PBEsol gives ordered Hg0.5Zn0.5Se [P3m1] (remark: doubtful) a polycrystalline shear modulus in the Voigt-Reuss-Hill approximation of 18.07 GPa, an E_VRH of 48.95 GPa, a second-order elastic constant C11 of 76.20 GPa, a second-order elastic constant C12 of 45.40 GPa, a second-order elastic constant C13 of 39.46 GPa and a second-order elastic constant C33 of 105.4 GPa.
SevenNet-l3i5 (machine-learned potential) gives Na4Zn4AsPSb2 [I4mm] a polycrystalline shear modulus in the Voigt-Reuss-Hill approximation of 11.15 GPa, an E_VRH of 29.96 GPa, a highest Gamma-point phonon wavenumber of the calculated cell of 212.1 cm-1 and a mixing enthalpy with respect to P4mm Na2Zn2AsSb and P4mm Na2Zn2PSb of -0.590 meV atom⁻¹.
MACE-MPA-0 (machine-learned potential) gives NbTaTi2O8 [C2/m] a polycrystalline shear modulus in the Voigt-Reuss-Hill approximation of 78.54 GPa, an E_VRH of 207.8 GPa, a highest Gamma-point phonon wavenumber of the calculated cell of 610.7 cm-1, a Poisson's ratio (Voigt–Reuss–Hill average) of 0.323, a polycrystalline longitudinal elastic wave velocity vl of 7.080 km/s and a vt (polycrystal) of 3.619 km/s.
PET-OMat-S (machine-learned potential) predicts that Fe2CoCu [Pmmm] has a polycrystalline shear modulus in the Voigt-Reuss-Hill approximation of 52.25 GPa and an E_VRH of 140.0 GPa.
MACE-MPA-0 (machine-learned potential) predicts that IrCoGeSi [P2_1] has a polycrystalline shear modulus in the Voigt-Reuss-Hill approximation of 73.81 GPa, an E_VRH of 188.4 GPa, a Poisson's ratio (Voigt–Reuss–Hill average) of 0.276, a polycrystalline longitudinal elastic wave velocity vl of 4.630 km/s, a vt (polycrystal) of 2.574 km/s and a Debye temperature from elastic constants of 361.9 K.
SevenNet-0 (machine-learned potential) predicts that Ag2SnTe3 [Imm2] has a polycrystalline shear modulus in the Voigt-Reuss-Hill approximation of 5.87 GPa and an E_VRH of 16.57 GPa.
MACE-MPA-0 (machine-learned potential) gives Ti2HfCN2 [P3m1] a polycrystalline shear modulus in the Voigt-Reuss-Hill approximation of 174.6 GPa, an E_VRH of 432.1 GPa, a second-order elastic constant C11 of 505.0 GPa, a second-order elastic constant C12 of 158.2 GPa, a second-order elastic constant C13 of 166.0 GPa and a second-order elastic constant C33 of 480.8 GPa.
PET-OMAD-S (machine-learned potential) gives SrAg4Au [P-6m2] a polycrystalline shear modulus in the Voigt-Reuss-Hill approximation of 30.43 GPa, an E_VRH of 80.95 GPa, a highest Gamma-point phonon wavenumber of the calculated cell of 199.7 cm-1, a mixing enthalpy with respect to P6/mmm SrAg5 and P6/mmm SrAu5 of -26.09 meV atom⁻¹, a Poisson's ratio (Voigt–Reuss–Hill average) of 0.330 and a polycrystalline longitudinal elastic wave velocity vl of 3.542 km/s.
MACE-MPA-0 (machine-learned potential) predicts that TaTi3O8 [Pmmm] has a polycrystalline shear modulus in the Voigt-Reuss-Hill approximation of 89.32 GPa, an E_VRH of 232.2 GPa, a highest Gamma-point phonon wavenumber of the calculated cell of 669.8 cm-1, a Poisson's ratio (Voigt–Reuss–Hill average) of 0.300, a polycrystalline longitudinal elastic wave velocity vl of 7.442 km/s and a vt (polycrystal) of 3.979 km/s.
PET-OMAD-S (machine-learned potential) predicts that Nb3CN2 [P6_322] has a polycrystalline shear modulus in the Voigt-Reuss-Hill approximation of 166.8 GPa, an E_VRH of 421.9 GPa, a highest Gamma-point phonon wavenumber of the calculated cell of 741.1 cm-1 and a mixing enthalpy with respect to P63/mmc NbN and P63/mmc NbC of -31.81 meV atom⁻¹.
MACE-MPA-0 (machine-learned potential) predicts that Ge5C3 [P-43m] has a polycrystalline shear modulus in the Voigt-Reuss-Hill approximation of 60.10 GPa, an E_VRH of 162.0 GPa, a highest Gamma-point phonon wavenumber of the calculated cell of 538.0 cm-1, a mixing energy relative to C and Ge in the Fd-3m structure of 505.0 meV atom⁻¹, a Poisson's ratio (Voigt–Reuss–Hill average) of 0.348 and a hardness (Vickers, empirical estimate) of 9.075 GPa.
PBEsol predicts that GaAlO3 [R3c] has a polycrystalline shear modulus in the Voigt-Reuss-Hill approximation of 123.0 GPa, an E_VRH of 313.1 GPa, a second-order elastic constant C11 of 427.1 GPa, a second-order elastic constant C12 of 168.3 GPa, a second-order elastic constant C13 of 123.1 GPa and a second-order elastic constant C33 of 391.9 GPa.
PBEsol gives GeSn3Si2N8 [Pm] a polycrystalline shear modulus in the Voigt-Reuss-Hill approximation of 51.58 GPa, an E_VRH of 138.7 GPa, a highest Gamma-point phonon wavenumber of the calculated cell of 946.7 cm-1, a Poisson's ratio (Voigt–Reuss–Hill average) of 0.344, a hardness (Vickers, empirical estimate) of 7.789 GPa and a polycrystalline longitudinal elastic wave velocity vl of 6.479 km/s.
PET-OMat-S (machine-learned potential) predicts that ordered Hf0.875Zr0.125C [P4/mmm] has a polycrystalline shear modulus in the Voigt-Reuss-Hill approximation of 165.8 GPa, an E_VRH of 401.7 GPa, a second-order elastic constant C11 of 485.3 GPa, a second-order elastic constant C12 of 103.8 GPa, a second-order elastic constant C13 of 105.9 GPa and a second-order elastic constant C33 of 484.3 GPa.
MACE-MPA-0 (machine-learned potential) predicts that LiCuBi2O6 [R32] has a polycrystalline shear modulus in the Voigt-Reuss-Hill approximation of 33.33 GPa, an E_VRH of 87.85 GPa, a highest Gamma-point phonon wavenumber of the calculated cell of 506.5 cm-1, a mixing enthalpy with respect to R-3c LiBiO3 and R-3c CuBiO3 of 2.782 meV atom⁻¹, a Poisson's ratio (Voigt–Reuss–Hill average) of 0.318 and a polycrystalline longitudinal elastic wave velocity vl of 4.141 km/s.
MACE-MPA-0 (machine-learned potential) gives ordered Ge0.7Si0.3 [R3m] a polycrystalline shear modulus in the Voigt-Reuss-Hill approximation of 44.86 GPa, an E_VRH of 112.8 GPa, a second-order elastic constant C11 of 145.1 GPa, a second-order elastic constant C12 of 48.08 GPa, a second-order elastic constant C13 of 38.06 GPa and a second-order elastic constant C33 of 156.5 GPa.
PET-MAD-S 1.6 (machine-learned potential) gives HfNbV4 [R-3m] a polycrystalline shear modulus in the Voigt-Reuss-Hill approximation of 48.70 GPa, an E_VRH of 129.6 GPa, a second-order elastic constant C11 of 189.3 GPa, a second-order elastic constant C12 of 90.01 GPa, a second-order elastic constant C13 of 101.2 GPa and a second-order elastic constant C33 of 187.3 GPa.
PET-OMat-S (machine-learned potential) gives HfTiMo2Si4 [C2/m] a polycrystalline shear modulus in the Voigt-Reuss-Hill approximation of 68.47 GPa, an E_VRH of 179.5 GPa, a Poisson's ratio (Voigt–Reuss–Hill average) of 0.311, a polycrystalline longitudinal elastic wave velocity vl of 5.933 km/s, a vt (polycrystal) of 3.108 km/s and a Debye temperature from elastic constants of 414.8 K.
EAM (force field) gives FeNi2 [Pmmm] a polycrystalline shear modulus in the Voigt-Reuss-Hill approximation of 132.5 GPa, an E_VRH of 341.8 GPa, a Poisson's ratio (Voigt–Reuss–Hill average) of 0.289, a polycrystalline longitudinal elastic wave velocity vl of 6.983 km/s, a vt (polycrystal) of 3.801 km/s and a Debye temperature from elastic constants of 577.3 K.
AM05 gives In2GaSb3 [P3m1] a polycrystalline shear modulus in the Voigt-Reuss-Hill approximation of 23.64 GPa, an E_VRH of 59.97 GPa, a second-order elastic constant C11 of 77.50 GPa, a second-order elastic constant C12 of 27.05 GPa, a second-order elastic constant C13 of 23.46 GPa and a second-order elastic constant C33 of 85.38 GPa.
r2SCAN predicts that V2Fe2BiSb [P-4m2] has a polycrystalline shear modulus in the Voigt-Reuss-Hill approximation of 49.65 GPa, an E_VRH of 135.3 GPa, a mixing enthalpy with respect to F-43m VFeSb and F-43m VFeBi of 4.761 meV atom⁻¹, a Poisson's ratio (Voigt–Reuss–Hill average) of 0.362, a polycrystalline longitudinal elastic wave velocity vl of 5.009 km/s and a vt (polycrystal) of 2.327 km/s.
PET-OMat-S (machine-learned potential) predicts that Ta3NbC3 [R3m] has a polycrystalline shear modulus in the Voigt-Reuss-Hill approximation of 104.4 GPa, an E_VRH of 276.2 GPa, a second-order elastic constant C11 of 452.4 GPa, a second-order elastic constant C12 of 147.4 GPa, a second-order elastic constant C13 of 177.4 GPa and a second-order elastic constant C33 of 436.6 GPa.
MACE-MPA-0 (machine-learned potential) predicts that CoNiB [Ima2] has a polycrystalline shear modulus in the Voigt-Reuss-Hill approximation of 108.1 GPa, an E_VRH of 282.8 GPa, a Poisson's ratio (Voigt–Reuss–Hill average) of 0.309, a polycrystalline longitudinal elastic wave velocity vl of 6.922 km/s, a vt (polycrystal) of 3.642 km/s and a Debye temperature from elastic constants of 588.9 K.
PET-MAD-S 1.6 (machine-learned potential) predicts that rock-salt zirconium(III) nitride [Fm-3m] has a polycrystalline shear modulus in the Voigt-Reuss-Hill approximation of 132.2 GPa, an E_VRH of 327.6 GPa, a second-order elastic constant C11 of 477.9 GPa, a second-order elastic constant C12 of 75.13 GPa, a second-order elastic constant C44 of 99.06 GPa and a Poisson's ratio (Voigt–Reuss–Hill average) of 0.239. Experimentally, ZrN (Fm-3m) has a shear modulus of 159 GPa (NaCl type), a Young's modulus of 510 GPa (fcc), a C11 of 471 GPa (rock salt), a C12 of 88 GPa (295 K, neutron scattering), a C44 of 138 GPa (295 K, neutron scattering) and a Poisson's ratio of 0.25.
PET-OMat-S (machine-learned potential) predicts that Ag3TaS2Te2 [Cmm2] has a polycrystalline shear modulus in the Voigt-Reuss-Hill approximation of 11.22 GPa, an E_VRH of 28.58 GPa and a highest Gamma-point phonon wavenumber of the calculated cell of 380.0 cm-1.
MACE-MPA-0 (machine-learned potential) gives Y2TaNbO8 [P2] a polycrystalline shear modulus in the Voigt-Reuss-Hill approximation of 61.53 GPa, an E_VRH of 160.7 GPa, a highest Gamma-point phonon wavenumber of the calculated cell of 766.3 cm-1, a mixing enthalpy with respect to P2/c YNbO4 and P2/c YTaO4 of 0.511 meV atom⁻¹, a Poisson's ratio (Voigt–Reuss–Hill average) of 0.306 and a polycrystalline longitudinal elastic wave velocity vl of 5.904 km/s.
MACE-MPA-0 (machine-learned potential) predicts that HfZrGe2O8 [I-4] has a polycrystalline shear modulus in the Voigt-Reuss-Hill approximation of 90.44 GPa, an E_VRH of 237.3 GPa, a second-order elastic constant C11 of 388.7 GPa, a second-order elastic constant C12 of 148.1 GPa, a second-order elastic constant C13 of 135.1 GPa and a second-order elastic constant C33 of 297.2 GPa.
PET-MAD-S 1.6 (machine-learned potential) predicts that WMo2Si6 [C222] has a polycrystalline shear modulus in the Voigt-Reuss-Hill approximation of 139.2 GPa, an E_VRH of 334.6 GPa, a Poisson's ratio (Voigt–Reuss–Hill average) of 0.202, a polycrystalline longitudinal elastic wave velocity vl of 7.014 km/s, a vt (polycrystal) of 4.288 km/s and a Debye temperature from elastic constants of 595.6 K.
Stillinger-Weber (force field) predicts that Cd3ZnTe2Se2 [Cmm2] has a polycrystalline shear modulus in the Voigt-Reuss-Hill approximation of 25.10 GPa, an E_VRH of 64.79 GPa and a highest Gamma-point phonon wavenumber of the calculated cell of 286.2 cm-1.
MACE-MPA-0 (machine-learned potential) gives ordered Mg0.5Zn0.5O [Cmmm] a polycrystalline shear modulus in the Voigt-Reuss-Hill approximation of 29.02 GPa and an E_VRH of 79.67 GPa.
rVV10 gives ordered W0.5Mo0.5O3 [Pm] a polycrystalline shear modulus in the Voigt-Reuss-Hill approximation of 48.61 GPa and an E_VRH of 116.7 GPa.
SevenNet-0 (machine-learned potential) gives In2GaPAs2 [P3m1] a polycrystalline shear modulus in the Voigt-Reuss-Hill approximation of 21.55 GPa, an E_VRH of 56.51 GPa, a second-order elastic constant C11 of 81.85 GPa, a second-order elastic constant C12 of 35.28 GPa, a second-order elastic constant C13 of 32.15 GPa and a second-order elastic constant C33 of 86.01 GPa.